SnBrI (P3m1, No. 156) | rev-vdW-DF2 | stiffness matrix element C33 19.30 GPa | stiffness matrix element C44 7.31 GPa
CuAu-I InAlAs2 | GGA-PBEsol | stiffness matrix element C33 90.21 GPa | stiffness matrix element C44 42.12 GPa | Poisson's ratio (Hill) 0.284 | HV (empirical estimate) 4.867 GPa | polycrystalline longitudinal elastic wave velocity vl 4.731 km/s | transverse wave speed cT in a polycrystalline solid 2.600 km/s
CsRbMnCl4 (I4mm), spins ferromagnetic | GGA-PBE | stiffness matrix element C33 31.71 GPa | stiffness matrix element C44 5.12 GPa | largest local spin magnetic moment μ_spin 4.469 μB | Poisson's ratio (Hill) 0.305 | polycrystalline longitudinal elastic wave velocity vl 3.037 km/s | transverse wave speed cT in a polycrystalline solid 1.610 km/s
CdZnSe2 (I-42d, No. 122) | GGA-PBE | stiffness matrix element C33 65.29 GPa | stiffness matrix element C44 28.17 GPa | Poisson's ratio (Hill) 0.324 | polycrystalline longitudinal elastic wave velocity vl 3.847 km/s | transverse wave speed cT in a polycrystalline solid 1.962 km/s | Debye characteristic temperature from elastic data 219.5 K
TiSSe (P3m1, No. 156), on the lattice of ZrSSe | PBE+D3(BJ) | stiffness matrix element C33 12.13 GPa | stiffness matrix element C44 9.03 GPa
PbSiC2 (I-42d, No. 122) | GGA-PBE | stiffness matrix element C33 236.9 GPa | stiffness matrix element C44 143.9 GPa | Poisson's ratio (Hill) 0.198 | polycrystalline longitudinal elastic wave velocity vl 6.114 km/s | transverse wave speed cT in a polycrystalline solid 3.753 km/s | Debye characteristic temperature from elastic data 511.5 K
wurtzite CdSe (P63mc) | GGA-PBE | stiffness matrix element C33 74.78 GPa | stiffness matrix element C44 12.90 GPa | Poisson's ratio (Hill) 0.351 | polycrystalline longitudinal elastic wave velocity vl 3.485 km/s | transverse wave speed cT in a polycrystalline solid 1.669 km/s | Debye characteristic temperature from elastic data 180.6 K [lab value: C33 = 84.3 GPa (hexagonal, single crystal, 298 K), C44 = 13.15 GPa (single crystal, 298 K), Poisson's ratio = 0.37, longitudinal speed of sound = 3.68 km/s (polycrystal, 295 K, ultrasonic pulse-echo), transverse speed of sound = 1.54 km/s (single crystal, 300 K, piezoelectrically active shear mode), Debye temperature = 181 K]
GeSi4C5 (R3m, No. 160) | GFN1-xTB (tight binding) | stiffness matrix element C33 422.6 GPa | stiffness matrix element C44 116.0 GPa
Sn2CGe (P-4m2) | PBE+D3(BJ) | stiffness matrix element C33 112.7 GPa | stiffness matrix element C44 51.22 GPa | Poisson's ratio (Hill) 0.257 | HV (empirical estimate) 6.079 GPa | polycrystalline longitudinal elastic wave velocity vl 4.526 km/s | transverse wave speed cT in a polycrystalline solid 2.590 km/s
Ru5Pt (P-6m2, No. 187) | GGA-PBE | stiffness matrix element C33 555.7 GPa | stiffness matrix element C44 126.8 GPa | Poisson's ratio (Hill) 0.279 | polycrystalline longitudinal elastic wave velocity vl 6.091 km/s | transverse wave speed cT in a polycrystalline solid 3.370 km/s | Debye characteristic temperature from elastic data 462.5 K
Al2NAs (P3m1, No. 156) | GGA-PBE | stiffness matrix element C33 209.7 GPa | stiffness matrix element C44 43.88 GPa | Poisson's ratio (Hill) 0.306 | HV (empirical estimate) 6.505 GPa | polycrystalline longitudinal elastic wave velocity vl 6.516 km/s | transverse wave speed cT in a polycrystalline solid 3.443 km/s
w-BN (P63mc) | GGA-PBEsol | stiffness matrix element C33 1047 GPa | stiffness matrix element C44 333.0 GPa | Poisson's ratio (Hill) 0.123 | HV (empirical estimate) 58.72 GPa | polycrystalline longitudinal elastic wave velocity vl 16.06 km/s | transverse wave speed cT in a polycrystalline solid 10.53 km/s [lab value: Knoop hardness = 34 GPa (wurtzite (w-BN)), longitudinal speed of sound = 16000 m/s (wurtzite, orientational average, inelastic X-ray scattering), transverse speed of sound = 11450 m/s (wurtzite, orientational average, inelastic X-ray scattering); BN (cubic, F-43m): Poisson's ratio = 0.12 (polycrystal, 298 K)]
ThAl4C4 (I4/m, No. 87) | GGA-PBEsol | stiffness matrix element C33 384.0 GPa | stiffness matrix element C44 98.15 GPa | Poisson's ratio (Hill) 0.244 | polycrystalline longitudinal elastic wave velocity vl 7.315 km/s | transverse wave speed cT in a polycrystalline solid 4.257 km/s | Debye characteristic temperature from elastic data 607.9 K
SiGe (P-6m2) | optB88-vdW | stiffness matrix element C33 169.1 GPa | stiffness matrix element C44 46.58 GPa | Poisson's ratio (Hill) 0.192 | HV (empirical estimate) 8.384 GPa | polycrystalline longitudinal elastic wave velocity vl 6.207 km/s | transverse wave speed cT in a polycrystalline solid 3.832 km/s
NbSi3CGe3 (R3m) | GFN1-xTB (tight binding) | stiffness matrix element C33 142.1 GPa | stiffness matrix element C44 26.27 GPa | Poisson's ratio (Hill) 0.344 | polycrystalline longitudinal elastic wave velocity vl 3.775 km/s | transverse wave speed cT in a polycrystalline solid 1.840 km/s | Debye characteristic temperature from elastic data 231.4 K
Cd2SSe (P3m1, No. 156) | GGA-PBE | stiffness matrix element C33 79.30 GPa | stiffness matrix element C44 13.51 GPa | Poisson's ratio (Hill) 0.351 | polycrystalline longitudinal elastic wave velocity vl 3.737 km/s | transverse wave speed cT in a polycrystalline solid 1.790 km/s | Debye characteristic temperature from elastic data 196.5 K
GeSi7 (I-42m, No. 121) | GGA-PBEsol | stiffness matrix element C33 151.8 GPa | stiffness matrix element C44 72.99 GPa | Poisson's ratio (Hill) 0.227 | HV (empirical estimate) 9.155 GPa | polycrystalline longitudinal elastic wave velocity vl 7.906 km/s | transverse wave speed cT in a polycrystalline solid 4.699 km/s
Sr2Mg3As2O2 (I4/mmm, No. 139) | GGA-PBEsol | stiffness matrix element C33 97.16 GPa | stiffness matrix element C44 42.83 GPa
Li3Cl2F (I4/mmm) | GGA-PBEsol | stiffness matrix element C33 34.59 GPa | stiffness matrix element C44 22.79 GPa | Poisson's ratio (Hill) 0.209 | polycrystalline longitudinal elastic wave velocity vl 5.123 km/s | transverse wave speed cT in a polycrystalline solid 3.109 km/s | Debye characteristic temperature from elastic data 422.5 K
Ta2NbC3 (P-3m1, No. 164) | GGA-PBEsol | stiffness matrix element C33 579.4 GPa | stiffness matrix element C44 269.4 GPa | Poisson's ratio (Hill) 0.224 | polycrystalline longitudinal elastic wave velocity vl 7.188 km/s | transverse wave speed cT in a polycrystalline solid 4.289 km/s | Debye characteristic temperature from elastic data 636.1 K
GaAl5N3As3 (P3m1, No. 156), on the lattice of GaAl5N3P3 | GGA-PBEsol | stiffness matrix element C33 217.7 GPa | stiffness matrix element C44 31.64 GPa | Poisson's ratio (Hill) 0.364 | polycrystalline longitudinal elastic wave velocity vl 6.422 km/s | transverse wave speed cT in a polycrystalline solid 2.968 km/s | Debye characteristic temperature from elastic data 404.4 K
YAl3O6 (R-3, No. 148) | GGA-PBEsol | stiffness matrix element C33 320.2 GPa | stiffness matrix element C44 67.56 GPa
wurtzite gallium arsenide (P6_3mc, No. 186) | GGA-PBEsol | stiffness matrix element C33 152.4 GPa | stiffness matrix element C44 33.25 GPa | Poisson's ratio (Hill) 0.257 | HV (empirical estimate) 6.196 GPa | polycrystalline longitudinal elastic wave velocity vl 4.904 km/s | transverse wave speed cT in a polycrystalline solid 2.804 km/s [lab value: GaAs (F-43m): Poisson's ratio = 0.25, transverse speed of sound = 3.35 km/s (single crystal, 300 K, piezoelectrically active shear mode); GaAs (cubic, F-43m): Knoop hardness = 750 kgf/mm² (298 K), longitudinal speed of sound = 5.2 km/s]
NiSnI6 (R3, No. 146) | DFT-LDA | stiffness matrix element C33 33.56 GPa | stiffness matrix element C44 10.07 GPa | Poisson's ratio (Hill) 0.273